Computed values

At the PET-MAD-S 1.6 (machine-learned potential) level, tetragonal LaYPt₄Si₄ (space group P4mm) shows a shear modulus (Hill average) of 40.89 GPa, a Young's modulus (Hill average) of 111.5 GPa, an elastic constant C11 of 208.7 GPa, an elastic constant C12 of 73.10 GPa, an elastic constant C13 of 118.3 GPa and an elastic constant C33 of 200.3 GPa. At the r2SCAN level, orthorhombic Ru₂AsSe (space group Pmm2) (on the lattice of Ru2AsS) shows a density of states within about 0.2 eV of the Fermi level of 0.486 states/eV per atom and a mean Fermi velocity of 3.847 10⁵ m/s. According to PBE+D3(BJ), 2H-tungsten(IV) selenide (+1% uniaxial strain along [11-20]) has a lattice constant c of 12.77 Å, a density of 9.459 g/cm³, a mean distance to the nearest neighbour of 2.534 Å, a shortest distance from Se to its first shell of neighbours of 2.534 Å, a longest distance from Se to its first shell of neighbours of 2.541 Å and a mean transverse strain of -0.169 %. Experiment gives unstrained WSe2 (P63/mmc) a = 3.29, c = 12.97 Å (diffraction). Experiment gives unstrained WSe2 (hexagonal, P63/mmc) a density of 9 g/cm³. At the rev-vdW-DF2 level, trigonal Sc₂Ge₂Te₅ (space group P3̄m1) (+1.6% biaxial strain in the (0001) plane, other dimensions held) shows an energy relative to the unstrained cell of 4.032 meV/atom and a mean in-plane stress, positive in tension of 1.428 GPa. At the HSE06 level, hexagonal CdS (cadmium monosulfide) (space group P6₃/mmc) shows a calculated band gap of 1.6 eV. Measurements on CdS (wurtzite, P63mc) find a band gap of 2.45 eV. According to r2SCAN, Si2GeO6 (space group C222) (+2% biaxial strain in the (001) plane, other dimensions held) has a calculated smallest direct gap of 5.220 eV. According to r2SCAN, cubic NiAu₇ (space group Fm3̄m) has a formation energy of 0.1 eV per atom. At the mBJ level, monoclinic InB₅N₆ (space group Cm) shows a calculated band gap of 1.4 eV. According to r2SCAN, monoclinic Sn₂Pb₃SSe₄ (space group Cm) (remark: doubtful: the gap is so narrow that the bands may be inverted) has an electron effective mass of 0.13 electron masses. At the PBE level, monoclinic ordered Mg₀.₅Zn₀.₅O (space group Cm) (Cm order) shows a density of 4.117 g/cm³ and a mean distance to the nearest neighbour of 1.988 Å. At the PBEsol level, rhombohedral BaB₂ZrO₆ (space group R3̄) (+1% biaxial strain in the (0001) plane) (remark: doubtful) shows a hole mass (harmonic mean over directions) of 2.519 m_e. At the PET-OMat-S (machine-learned potential) level, trigonal PbSi₇C₈ (space group P3m1) shows a lowest optical phonon at the zone centre (negative if imaginary) of 57.19 cm⁻¹. At the PBEsol level, SrTiO3 (space group Amm2) (on the lattice of BaTiO3) shows a lowest optical phonon at the zone centre (negative if imaginary) of -82.79 cm⁻¹, a mean electronic relative permittivity of 5.605 and a long-wavelength refractive index (mean over directions) of 2.368. Measurements on unstrained SrTiO3 (Pm-3m) find an electronic permittivity of 6.1 (from refractive index squared) and a refractive index of 2.41 (visible light). According to MACE-MPA-0 (machine-learned potential), rhombohedral VGe₂Sb (space group R3m) has a volume of 20 Å³ per atom. According to PBE, A-type Lu2O3 (space group P-3m1) (-0.8% uniaxial strain along [0001]) has a lattice constant a of 3.572 Å, a lattice constant c of 5.717 Å, a density of 10.46 g/cm³, a mean distance to the nearest neighbour of 2.218 Å, a shortest distance from Lu to its first shell of neighbours of 2.145 Å and a longest distance from Lu to its first shell of neighbours of 2.510 Å. Experiment gives unstrained Lu2O3 (Ia-3) a density of 9.4 g/cm³ (powder). According to HSE06@PBE, tetragonal bismuth(III) oxychloride (+2% uniaxial strain along [001]) has a calculated smallest direct gap of 4.151 eV. In experiments on unstrained BiOCl (P4/nmm), the smallest direct gap is 3.5 eV (298 K, optical absorption). According to BLYP, tetragonal RhO₂ (rhodium(IV) oxide) (space group I4₁/amd) has a formation energy of -0.8 eV per atom. When RhO2 (P42/mnm) is measured, the formation enthalpy is -244.9 kJ/mol (powder, 298.15 K, solid-state EMF cell). According to r2SCAN0, orthorhombic ordered Ge₀.₂₅Si₀.₇₅O₂ (space group Pmmm) has a calculated band gap of 7.4 eV. According to PBE+D3(BJ), TiVCl6 (space group P-31m) (+1.6% uniaxial strain along [0001]) has a density of states within about 0.2 eV of the Fermi level of 0.620 states/eV per atom, a spin polarisation near the Fermi level of 66.00 %, a largest spin moment on one atom of 1.901 μB and a uniaxial stress, positive in tension of 1.078 GPa. At the PET-OMat-S (machine-learned potential) level, orthorhombic Li₂TaNbO₆ (space group Amm2) (-0.75% biaxial strain in the (100) plane) shows an energy relative to the unstrained cell of 0.551 meV/atom and a mean in-plane stress, positive in tension of -0.838 GPa. According to PBEsol, Pb2TiSnO6 (space group I4mm) (+1% uniaxial strain along [100]) has a volume of 13 Å³ per atom. At the PBE level, orthorhombic HfZr₂GeO₈ (space group Pmm2) (remark: doubtful: it includes the strain energy of another functional's geometry) shows a formation energy of -2.8 eV per atom. At the LAK level, trigonal ordered ZnS₀.₅Se₀.₅ (space group P3m1) (+0.8% biaxial strain in the (0001) plane) shows a hole mass (harmonic mean over directions) of 0.450 m_e. According to PBEsol, CdMnSe2 (space group Cm) (+2.25% uniaxial strain along [001]) has a lattice constant a of 7.193 Å, a lattice constant b of 4.166 Å, a lattice constant c of 7.403 Å, a density of 5.201 g/cm³, a mean distance to the nearest neighbour of 2.523 Å and a shortest distance from Cd to its first shell of neighbours of 2.616 Å. According to PBE+D3(BJ), tetragonal Ca₂Cu₆P₅ (space group I4/mmm) (+2% biaxial strain in the (001) plane) has a density of states within about 0.4 eV of the Fermi level of 0.204 states/eV per atom. At the PBE+D3(BJ) level, hexagonal ordered W₀.₅Mo₀.₅S₂ (space group P6̄m2) (+2% uniaxial strain along [11-20], other dimensions held) shows a calculated smallest direct gap of 1.433 eV. In the lab, unstrained W0.5Mo0.5S2 (alloy, P63/mmc) shows a smallest direct gap of 1.92 eV (80 K, reflectance). According to r2SCAN, B-ditantalum pentoxide (space group C2/c) (+1.5% biaxial strain in the (010) plane) has a lattice constant a of 13.05 Å, a lattice constant b of 4.811 Å, a lattice constant c of 5.620 Å, a density of 8.566 g/cm³, a mean distance to the nearest neighbour of 1.900 Å and a shortest distance from O to its first shell of neighbours of 1.847 Å. In experiments on Ta2O5 (C2/c), a = 12.785, b = 4.854, c = 5.528 Å (X-ray powder diffraction, on the paper's own axes). In experiments on unstrained Ta2O5 (α, tetragonal), the density is 8.37 g/cm³. At the LDA level, NaBa3BiO6 (space group R-3c) (+2% uniaxial strain along [1-100]) (remark: doubtful) shows a hole mass (harmonic mean over directions) of 1.898 m_e. At the PBEsol level, a sheet of Re2Se3S (-0.75% biaxial strain in its plane) (remark: doubtful) shows an electron effective mass of 1.41 electron masses. At the GLLB-SC level, a 2D sheet of TeO₂ (tellurium(IV) oxide) shows an electron effective mass of 0.71 electron masses. At the PET-OMat-S (machine-learned potential) level, orthorhombic Pb₃Se₂Te (space group Immm) (-0.8% uniaxial strain along [010]) shows a volume of 32 Å³ per atom. At the SevenNet-0 (machine-learned potential) level, tetragonal Zr₂N₂O (space group I4/mmm) shows a bulk modulus of 132 GPa.